PBE+D3(BJ) run on Ca3Cl8Mg in C2/m, No. 12 finished: enthalpy of formation = -2.40 eV per atom
HSE06@PBE run on AsCd2PSe6, sheet (remark: doubtful) finished: valence band maximum below the vacuum level = 6.30 eV
r2SCAN run on Zr3Ti2Si3 in P63/mcm, Hf substituting for Ti, 25% Hf finished: near-Fermi-level density of states (DOS, window half-width ≈ 0.4 eV) = 0.532 states/eV per atom
r2SCAN run on In5P3Sb2 in Cm, No. 8 finished: average volume per atom = 29.2 Å3/atom
PBEsol run on beta1-NiZn(110) surface, 5.7 Å thin film finished: work function Φ = 4.63 eV
PBEsol run on BaO6SrTa2 in P4/mmm, No. 123, point defect F_O (site 1 of 3), 1 of 24 replaced finished: near-Fermi-level density of states (DOS, window half-width ≈ 0.4 eV) = 0.258 states/eV per atom
r²SCAN+D3(BJ)-ATM run on Bi8Se3Te in P3m1, No. 156, point defect In_Bi (site 6 of 8), 1 of 32 replaced (remark: doubtful: it includes the strain energy of another functional's geometry) finished: substitutional energy = 0.43 eV
MACE-MPA-0 (machine-learned potential) run on B20 MnSi in P213 finished: average volume per atom = 11.8 Å3/atom; vs measured: volume = 11.84 Å³/atom (diffraction)
PET-OMat-S (machine-learned potential) run on CNTi2 in Pmmn, No. 59 finished: enthalpy of formation = -1.37 eV per atom
PBEsol run on rutile-type CrO2(100) surface, 8.8 Å thin film finished: near-Fermi-level density of states (DOS, window half-width ≈ 0.2 eV) = 0.373 states/eV per atom, spin polarization P close to the Fermi level = 99.90 %, highest spin moment of any atom = 2.212 Bohr magnetons
PBEsol run on Hf2Zr3NbN6 in P2/m, neutral O interstitial, 24-atom cell, from the pure elements finished: formation enthalpy = -0.13 eV
PBE run on Be2Zn2Se3Te in Pmm2 finished: ε_s = 9.8
LDA run on GeHfSi3Ti2Zr in Pm, No. 6 (remark: doubtful: it includes the strain energy of another functional's geometry) finished: ΔE_mix vs. Pm HfTi3Si3Ge and Pm HfZr3Si3Ge = 16.76 meV atom⁻¹
MEAM (force field) run on Ni4Pd(10-11) surface in R-3m, No. 166, 4.4 Å thin film finished: surface formation energy = 1.84 J/m²
HSE06@PBE run on GaTe in R3m, No. 160, sheet, number of layers: 1 finished: EA = 3.57 eV
PBEsol run on MnPtSb, (110) film, with a thickness of about 11 Å finished: work function Φ = 4.63 eV